First-principles data

Task: estimate the DFT (PBEsol) result for InGa2AlO6 (R3) (-1% uniaxial strain along [11-20]).
Answer: lattice constant c 13.62 Å, ρ_calc 6.237 g/cc, nearest-neighbor distance averaged over all atoms 1.926 Å, minimum first-shell distance around Ga 1.934 Å, distance from gallium to the furthest atom in its first coordination sphere 2.122 Å and average transverse strain 0.328 %

Task: estimate the optB88-vdW result for CaPb5SnGeO2 (#38).
Answer: average DOS within approximately ±0.2 eV of the Fermi level 0.300 states/eV per atom

Task: estimate the DFT (LDA) result for CrBr2 (#12) (under an applied pressure of 3 GPa) (remark: not the ground state; doubtful: it relaxed to a cell whose proportions differ from the given one's by over 8%).
Answer: V/N 21.8 Å³ per atom

Task: estimate the DFT (PBEsol) result for MgSiN2 (R3m).
Answer: V/N 10.9 Å³ per atom

Task: estimate the DFT (PBE) result for CuPt-ordered Ga2PAs (#160).
Answer: calculated energy band gap 0.67 eV
When Ga2PAs (alloy, F-43m) is measured, the band gap is 2.0 eV (300 K).

Q: What does hybrid DFT (HSE06) give for a sheet of InCr2FeO4Br4 (using the InCr2FeO4Cl4 cell parameters)?
A: The maximum spin magnetic moment on a single atom is 3.990 μ_B.

Q: What does rev-vdW-DF2 give for Sn2Si4C3Ge3 (#156) (under an applied pressure of 2 GPa)?
A: The relative change in volume ΔV/V_0 is -2.638 %.

Q: What does DFT (PBEsol) give for K4Cl3Br (#166)?
A: The second-order elastic constant C13 is 13.53 GPa, the second-order elastic constant C33 is 25.69 GPa and the second-order elastic constant C44 is 13.85 GPa.

Q: What does DFT (PBE) give for TaNbBi2 (Imm2)?
A: The formation energy per atom is 0.47 eV/atom.

Task: estimate the DFT (PBE) result for a sheet of Mo3Nb2VS12 (-3% biaxial strain in its plane).
Answer: nearest-neighbor distance averaged over all atoms 2.385 Å, out-of-plane distance between the outermost atoms 3.204 Å, minimum first-shell distance around V 2.340 Å and distance from vanadium to the furthest atom in its first coordination sphere 2.372 Å

Task: estimate the DFT (PBEsol) result for KMgBi (#129) (remark: doubtful).
Answer: direction-averaged hole mass m_h (harmonic mean) 0.144 mₑ

Task: estimate the DFT (PBE) result for K5ClBr4 (#139).
Answer: direction-averaged hole mass m_h (harmonic mean) 1.701 mₑ